Task: estimate the GFN1-xTB (tight binding) result for Si5C (space group Imm2).
Answer: cell volume per atom 17.8 Å^3/atom

Q: What does vdW-DF-cx give for WC-type niobium nitride?
A: The cell volume per atom is 10.8 Å^3/atom.
As measured, NbN (P-6m2) has a volume of 10.44 Å³/atom (diffraction).

Task: estimate the r2SCAN+SOC result for trigonal Ca1 Ga2 Pt2 Sr1 (space group P3̄m1).
Answer: formation enthalpy -0.89 eV/atom

Task: estimate the vdW-DF2 result for monoclinic Ga2 S4 Te1 (space group C2/m) (remark: without LO-TO splitting).
Answer: highest optical phonon frequency at Γ 360 cm-1